First-principles data

Within rSCAN, MnFePd6 (P4/mmm, #123) is found to have a theoretical band gap of 0.00 eV.
Within PBEsol, HfZrAu2Al2 (P-62m) is found to have a theoretical band gap of 0.00 eV.
2H delafossite copper indium oxide was studied in GW (G0W0 from PBEsol), where its theoretical band gap equals 1.54 eV.
In2Ga3AlP6 (Cm, #8) was studied in PBE0@PBE, where its theoretical band gap equals 2.69 eV.
In experiments on unstrained MgF2 (P42/mnm), the band gap is 12.2 eV. rutile magnesium fluoride (P4_2/mnm, #136) (-0.8% isotropic strain within the (001) plane) was studied in r2SCAN, where its theoretical band gap equals 7.85 eV.
Within rVV10, Al3B3N4As2 (P3m1, #156) (using the Al3B3N4P2 cell parameters) is found to have a theoretical band gap of 0.00 eV.
WSeTe (P-6m2) (-0.75% biaxial strain in the (0001) plane) was studied in LDA, where its theoretical band gap equals 0.67 eV.
Cd2HgF6 (P-3m1) was studied in GW (G0W0 from PBE), where its theoretical band gap equals 4.00 eV.
Within HSE06, CuBiSbCl (R3m) (at 1 GPa) is found to have a theoretical band gap of 1.17 eV.
Re3Fe3Pt2 (Amm2, #38) was studied in r2SCAN, where its theoretical band gap equals 0.00 eV.
Bi2CSe (Cm, #8) (using the Bi2CTe cell parameters) was studied in PBEsol, where its theoretical band gap equals 0.00 eV.
Within GLLB-SC, PZO (PbZrO3) (Amm2, #38) (+1% isotropic strain within the (010) plane) is found to have a theoretical band gap of 4.81 eV.
Within PBE, Ta2NbC3 (Immm, #71) is found to have a theoretical band gap of 0.00 eV.
In6Sb5N (P31m, #157) (ε_biax = -3.6% in the (0001) plane, all other strains zero) was studied in r2SCAN, where its theoretical band gap equals 0.00 eV.
ordered Sc0.75Al0.25N (C2/m, #12) (-2.4% isotropic strain within the (001) plane) was studied in vdW-DF-cx, where its theoretical band gap equals 0.15 eV.
Within PBEsol, RuCoZr2Si8 (P2/m) (at 2.5 GPa) is found to have a theoretical band gap of 0.00 eV.
Within PW91, Ag2InSbO5 (P4mm, #99) is found to have a theoretical band gap of 0.00 eV.
HfTi2NiSi4 (Pm, #6) (-1.5% strain along the [001] axis, no transverse cell relaxation) was studied in PBE, where its theoretical band gap equals 0.00 eV.
Within LDA, ordered Si1.5Ge1.5N4 (Pm, #6) is found to have a theoretical band gap of 3.07 eV.
Within HSE06@PBE, GaAl5Sb3As3 (Pm, #6) (uniaxial strain ε = +1.5% along [001]) is found to have a theoretical band gap of 1.14 eV.
Within PBEsol, RbMnSb (P4/nmm) is found to have a theoretical band gap of 0.64 eV.
Within PBEsol, ordered Al0.8Ga0.2N (R3m, #160) (-1.6% isotropic strain within the (0001) plane) is found to have a theoretical band gap of 2.69 eV.
Measurements on Si0.5Ge0.5 (alloy, amorphous) find an optical gap of 1.45 eV (film, hydrogenated a-Si,Ge:H, about 50 at.% Ge, glow discharge, Tauc plot). zinc-blende SiGe (F-43m) (+1% biaxial strain in the (001) plane) was studied in PBE0, where its theoretical band gap equals 1.57 eV.
When MgNb2O6 (Pbcn) is measured, the optical gap is 4.2 eV (single crystal, 15 K, optical absorption edge). magnesium niobate (MgNb2O6) (Cmmm, #65) was studied in LDA, where its theoretical band gap equals 2.08 eV.
B2SbAs (P-4m2, #115) was studied in HSE06, where its theoretical band gap equals 1.44 eV.
Within PBE+D3(BJ), Ag3CuCl4 (R-3m, #166) (remark: doubtful: the gap is so narrow that the bands may be crossed or inverted) is found to have a theoretical band gap of 0.02 eV.
Within PBE+D3(BJ), NbWS2Se2 (Pm, #6) (+1.5% strain along the [010] axis, no transverse cell relaxation) is found to have a theoretical band gap of 0.00 eV.
Measurements on LiCuS (phase not stated) find an optical gap of 2.5 eV (forbidden direct transition assumed, sputtered film, optical transmission and reflection). LiCuS (P6_3/mmc, #194) was studied in HSE06, where its theoretical band gap equals 1.76 eV.
Within HSE06@PBE, Si3As3N (P6_3/m, #176) (-1.5% isotropic strain within the (0001) plane) is found to have a theoretical band gap of 0.70 eV.
Measurements on unstrained CdSnO3 (ilmenite, R-3) find a band gap of 3.07 eV. ilmenite-type cadmium metastannate (+3% isotropic strain within the (10-10) plane) was studied in PBEsol, where its theoretical band gap equals 0.87 eV.
Sn2Si (Imma) (+1% uniaxial strain along [010]) was studied in SCAN, where its theoretical band gap equals 0.00 eV.
Measurements on ZrIrSi (Pnma) find a band gap of 0 eV (C37 (Co2Si type), a metal, no gap). ZrIrSi (Pnma, #62) was studied in optB88-vdW, where its theoretical band gap equals 0.00 eV.